Calculated properties

Task: estimate the r²SCAN+rVV10 result for orthorhombic BN [Fmm2, No. 42] (applied [001]–[010] shear of +3.6%).
Answer: softest optical mode frequency at q = 0 (negative if unstable) 767.6 1/cm

Q: What does r²SCAN-L give for tetragonal ordered Hf₀.₅Ti₀.₅Sn [P4/mmm, No. 123] (in the HfTiAl₂ lattice)?
A: The DOS near EF (about ±0.2 eV) is 0.487 states/eV per atom and the average Fermi velocity is 5.098 10⁵ m/s.

Experiment gives LiSrAs (Pnma) a volume of 23.13 Å³/atom (295 K, diffraction).
Q: What does SevenNet-l3i5+D3(BJ) (machine-learned potential) give for hexagonal LiSrAs [P6₃/mmc, No. 194]?
A: The volume per atom is 23 Å³/atom.

Task: estimate the DFT (PBEsol) result for monoclinic Ba₂CaCdC₄O₁₂ [Pm, No. 6].
Answer: volume per atom 13 Å³/atom

Task: estimate the DFT (PBEsol) result for Na2LiRhH6 [P-3m1] (-0.8% biaxial strain in the (0001) plane).
Answer: volume per atom 11 Å³/atom

Task: estimate the DFT (r2SCAN) result for monoclinic Pb₂Ti₃O₈ [C2/m, No. 12].
Answer: minimum first-shell coordination distance d_min of Pb 2.293 Å and longest Pb bond length in the first coordination shell 2.347 Å

Q: What does r²SCAN+D3(BJ)-ATM give for trigonal ordered Sr₂BO₃Br₀.₅Cl₀.₅ [P3m1, No. 156] (in the Ba₄B₂O₆BrCl lattice)?
A: The softest optical mode frequency at q = 0 (negative if unstable) is 40.57 1/cm, the average electronic part of the relative permittivity is 2.711, the directionally averaged long-wavelength refractive index is 1.647 and the extraordinary minus ordinary refractive index is -0.063.

Q: What does optB88-vdW give for tetragonal Ti₂WIn [P4/mmm, No. 123]?
A: The softest optical mode frequency at q = 0 (negative if unstable) is 113.8 1/cm.

Task: estimate the DFT (r2SCAN) result for orthorhombic Hf₂ZrGa₃Al₆ [Fmmm, No. 69] (remark: without LO-TO splitting).
Answer: ω_max(Γ) 341 1/cm

Task: estimate the DFT (PBEsol) result for SnSi2P3 [P1] (remark: doubtful: it includes the strain energy of another functional's geometry).
Answer: E_mix (ref. SnP and SiP, both R3m) 20.12 meV/atom

Task: estimate the r²SCAN+rVV10+SOC result for orthorhombic ordered PbGe₀.₅Sn₀.₅ [Pmm2, No. 25] (under an applied pressure of 1.5 GPa).
Answer: DOS near EF (about ±0.2 eV) 0.153 states/eV per atom

Task: estimate the DFT (PBEsol) result for monoclinic Na₂PbGeTe₃Se [Cm, No. 8].
Answer: volume per atom 29 Å³/atom

Task: estimate the DFT-LDA result for rhombohedral NaTaN₂ [R3̄m, No. 166].
Answer: volume per atom 11 Å³/atom

Q: What does DFT (r2SCAN) give for hexagonal Y₂Cu₂Te [P6̄m2, No. 187]?
A: The volume per atom is 23 Å³/atom.

Experimentally, Cs2LiLuCl6 (Fm-3m) has a = 10.409 Å (elpasolite).
Q: What does hybrid DFT (HSE06) give for Cs2LiLuCl6 [Fm-3m]?
A: The density is 3.799 g/cc, the average nearest-neighbor distance is 2.825 Å, the lattice parameter a is 10.49 Å and the ⟨dNN⟩ (Lu site, 6-fold coordination) is 2.598 Å.

Task: estimate the BEEF-vdW result for tetragonal ordered BaMg₀.₂₅Zn₀.₇₅Ge [I4̄2m, No. 121].
Answer: volume per atom 28 Å³/atom